Calculated properties

1. SrCo4RhP2 [Immm]: DFT (PBEsol) compression modulus 155 GPa
2. Zr2Ir2NiCuAl2 [P-4m2]: HSEsol compression modulus 196 GPa
3. Ca2MgHg3O6 (calcium magnesium mercury oxide) [C2/m, no. 12]: revPBE0 compression modulus 75 GPa
4. Ca2TeCl2 [P-3m1, no. 164]: vdW-DF3-opt2 compression modulus 39 GPa
5. Ni-In compound Ni5In [Cmmm, no. 65]: DFT (PBEsol) compression modulus 192 GPa
6. Sc4Pd4SnPb [P4/m]: DFT (PBEsol) compression modulus 110 GPa
7. V4WRu [Cmmm]: MACE-MPA-0 (machine-learned potential) compression modulus 253 GPa
8. Ru-Co-Al compound Ru2CoAl3 [P4/mmm, no. 123]: DFT (PBEsol) compression modulus 209 GPa
9. Mn-Cu-In compound Mn3CuIn4 [I4/mmm, no. 139]: r2SCAN meta-GGA (remark: not the ground state; doubtful) compression modulus 56 GPa
10. Y2ScGe2 [P4/mbm]: DFT (PBEsol) compression modulus 84 GPa
11. Zr3NbC2N2 [P-6m2, no. 187]: DFT (PBEsol) compression modulus 265 GPa
12. ScNb2B4 (scandium niobium boride) [Immm, no. 71]: PET-OMAD-S (machine-learned potential) compression modulus 217 GPa
13. CsRbLiCdF6 [F-43m, no. 216]: DFT (PBEsol) compression modulus 41 GPa
14. Mg-Sc-In compound MgSc2In [C2/m, no. 12]: PET-MAD-S 1.6 (machine-learned potential) compression modulus 60 GPa
15. Ba-Sr-Au compound Ba5Sr2Au2 [P-3m1, no. 164]: DFT (PBEsol) compression modulus 12 GPa
16. Nb5V3C3N5 [P3m1, no. 156]: HSE06 hybrid DFT compression modulus 328 GPa
17. MgCdZnTe3 (magnesium cadmium zinc telluride) [Imm2, no. 44]: PET-OMat-S (machine-learned potential) compression modulus 37 GPa
18. Ca3PClBr2 [P4/mmm, no. 123]: WC compression modulus 41 GPa
19. Zn2GeSe4 [I-42d]: PET-OMAD-S (machine-learned potential) compression modulus 36 GPa
20. 2H-silicon carbide: PET-MAD-S 1.6 (machine-learned potential) compression modulus 206 GPa [experiment: SiC (zinc-blende (B3, 3C), F-43m): bulk modulus = 221 GPa (powder, 300 K, in situ synchrotron XRD)]
21. In2AlAs3 (indium aluminum arsenide) [C2, no. 5]: PET-OMAD-S (machine-learned potential) compression modulus 58 GPa
22. SrCoRh4P2 (strontium cobalt rhodium phosphide) [Immm, no. 71]: r2SCAN meta-GGA compression modulus 170 GPa
23. ordered Hf1.5Zr0.5Rh [P4/mmm, no. 123]: DFT (PBEsol) compression modulus 149 GPa
24. Fe-Cu-Pt-Pd compound FeCuPt3Pd4 [Fmm2, no. 42]: SevenNet-0 (machine-learned potential) compression modulus 166 GPa
25. Mo2Ga2C (molybdenum gallium carbide) [P63/mmc, no. 194]: PET-MAD-S 1.6 (machine-learned potential) compression modulus 157 GPa [experiment: bulk modulus = 139 GPa (synchrotron X-ray diffraction in a diamond anvil cell)]
26. YScTa2Ir4P4 [Pm, no. 6]: PET-OMAD-S (machine-learned potential) compression modulus 162 GPa
27. In4Ga3Te6Se [P-1]: MACE-MPA-0 (machine-learned potential) compression modulus 38 GPa
28. BaSrAu6Ga4 [P6/mmm]: PET-OMat-S (machine-learned potential) compression modulus 68 GPa
29. Cu4Tl3InTe8 (copper thallium indium telluride) [C2, no. 5]: SevenNet-l3i5 (machine-learned potential) compression modulus 44 GPa
30. Co4Pt5Ni [P4/mmm]: DFT (PBEsol) compression modulus 253 GPa
31. ordered In0.5Al0.5S [C2/m, no. 12]: DFT (PBEsol) compression modulus 28 GPa
32. Co-Ni-Cu compound Co2NiCu3 [P3m1, no. 156]: DFT (PBEsol) compression modulus 197 GPa